r²SCAN gives La2Au5Sn3 [C2/c] an average volume per atom of 23.9 Å^3/atom.
r²SCAN gives the (10-10) surface of Zr5Ga4 [P63/mcm] a r2SCAN-calculated fluorine adsorption energy ΔE_F of -2.803 eV.
r²SCAN gives ordered Ta0.625Nb0.375 (111) [P4/mmm] a vacuum work function of 4.38 eV.
r²SCAN gives PdTi2W [P4/mmm] a crystal density of 10.20 g/cc, an E_compound − E_competing phases of -2 meV/atom, a cohesive energy of the solid of 5.71 eV/atom and a density of states at the Fermi energy of 0.63 per eV per atom.
r²SCAN+rVV10 predicts that Cl6LiTi2 (0001) [P-31m] has a surface formation energy of 0.11 J/m².
r²SCAN gives the point defect V_C^{×} in C3Hf2Ti [P-3m1] (C-rich) a formation energy of 0.94 eV.
r²SCAN gives InNb3O9 [P21] an average volume per atom of 13.1 Å^3/atom.
HSE06+D3 predicts that ordered Na2Se0.5S0.5 [P4/mmm] has a calculated smallest direct gap of 3.43 eV, a calculated E_g (with SOC) of 3.33 eV, a crystal density of 2.47 g/cc and an E_compound − E_competing phases of 4 meV/atom.
r²SCAN predicts that Al2GeSi3W3 (001) [C2] has a surface formation energy of 2.24 J/m².
r²SCAN+rVV10 predicts that As3GaNa6 (111) [P21/c] has a surface formation energy of 0.47 J/m².
r²SCAN+rVV10 gives BiCdCs [P4/nmm] an average volume per atom of 37.9 Å^3/atom.
r²SCAN predicts that Al6MnTa6 [R-3m] has a calculated band gap of 0.00 eV.
r²SCANh predicts that Ba7O48RbTa16 [P-31m] has a formation energy of -3.19 eV/atom.
a Pourbaix diagram (r²SCAN, with tabulated energies of ions and oxides) predicts that Gd4Ga2O9 [P21/c] (pH: 7) has a Gibbs free energy relative to the stable Pourbaix phases at 1.23 V and pH 7 of 0.17 eV/atom, a mole fraction of constituent elements other than O and H leached or evolved as gas at 1.23 V, pH 7 of 67 % and a volume of oxygen-bearing solid decomposition products relative to the original volume at 1.23 V and pH 7 of 0.2.
r²SCAN gives NiO6Sr2Te (010) [P-1] a surface formation energy of 1.16 J/m².
r²SCAN gives MoSi24Ta11 [C2] a crystal density of 8.89 g/cc, an E_compound − E_competing phases of 7 meV/atom, a cohesive energy of the solid of 6.15 eV/atom and a density of states at the Fermi energy of 0.34 per eV per atom.
HSE gives GaInTe [P3m1] a crystal density of 6.16 g/cc and an E_compound − E_competing phases of 131 meV/atom.
r²SCAN+rVV10 predicts that Ca3Zr2O7 [Cmcm] has a formation energy of -3.53 eV/atom.
r²SCAN gives Mo12O48Sc7Tc [P1] (remark: the magnetic order is undecided) a total magnetic moment per atom of 0.03 μ_B/atom.
r²SCAN gives NZr2 [P-31m] a formation energy of -1.32 eV/atom.
the study of adsorption in HSE06 (starting from r²SCAN+rVV10's structures) predicts that the (11-20) surface of TmAgTe2 [P3m1] (remark: at this coverage) has a H adsorption energy (HSE06) of 1.45 eV.
r²SCAN+rVV10 gives Mn5Ni8Sn3 [R-3m] a max. atomic moment of 3.80 μB, a spontaneous magnetization of 1.26 T, an unsigned degree of spin polarisation at E_F of 33 % and a FM stabilisation energy against the most favourable competing order of 10 meV per magnetic atom.
GGA-PBEsol predicts that B2Ir2La3N3 (001) [I4/mmm] has a surface formation energy of 0.93 J/m².
r²SCAN+U gives Zn2V3O8 [P63mc] a shear modulus μ of 58 GPa and an E of 155 GPa.